When a neutral missing Pd atom (13-fold site) in La2Rh2Pd4B (space group No. 123) (supercell of 36 atoms) is calculated with HSE06 hybrid DFT, the density of states within about 0.4 eV of the Fermi level is 0.158 states/eV per atom.
When YIr3AlB (space group No. 194) is calculated with r2SCAN meta-GGA, the density of states within about 0.4 eV of the Fermi level is 0.438 states/eV per atom, the shear modulus (Hill average) is 101.0 GPa, the Young's modulus (Hill average) is 261.9 GPa, the Poisson's ratio (Hill average) is 0.297, the longitudinal speed of sound in a polycrystal is 5.236 km/s and the transverse speed of sound in a polycrystal is 2.813 km/s.
We ran HSE06 hybrid DFT on Au4Cu3In (space group C2/m) and found that its density of states within about 0.4 eV of the Fermi level is 0.238 states/eV per atom.
We ran r2SCAN+SOC on neutral H in an interstitial position in Y8P3S4 (space group No. 12) (supercell of 30 atoms) and found that its density of states within about 0.4 eV of the Fermi level is 0.345 states/eV per atom.
When AlB2-type TaB2 is calculated with r2SCAN meta-GGA, the density of states within about 0.4 eV of the Fermi level is 0.309 states/eV per atom, the shear modulus (Hill average) is 209.5 GPa, the Young's modulus (Hill average) is 514.6 GPa, the elastic constant C11 is 629.0 GPa, the elastic constant C12 is 144.5 GPa and the elastic constant C13 is 212.7 GPa. When it is measured, the shear modulus is 228 GPa (powder) and the Young's modulus is 550 GPa.
We ran DFT (PBEsol) on S substituting for P in Pd7SnP2Te2 (space group I4/mmm) (12.5% S) and found that its density of states within about 0.4 eV of the Fermi level is 0.401 states/eV per atom.
We ran DFT-LDA on Pd7In (space group No. 225) and found that its density of states within about 0.4 eV of the Fermi level is 1.148 states/eV per atom.
When CaAg6In6 (space group C2/m) is calculated with HSE06 hybrid DFT, the density of states within about 0.4 eV of the Fermi level is 0.288 states/eV per atom.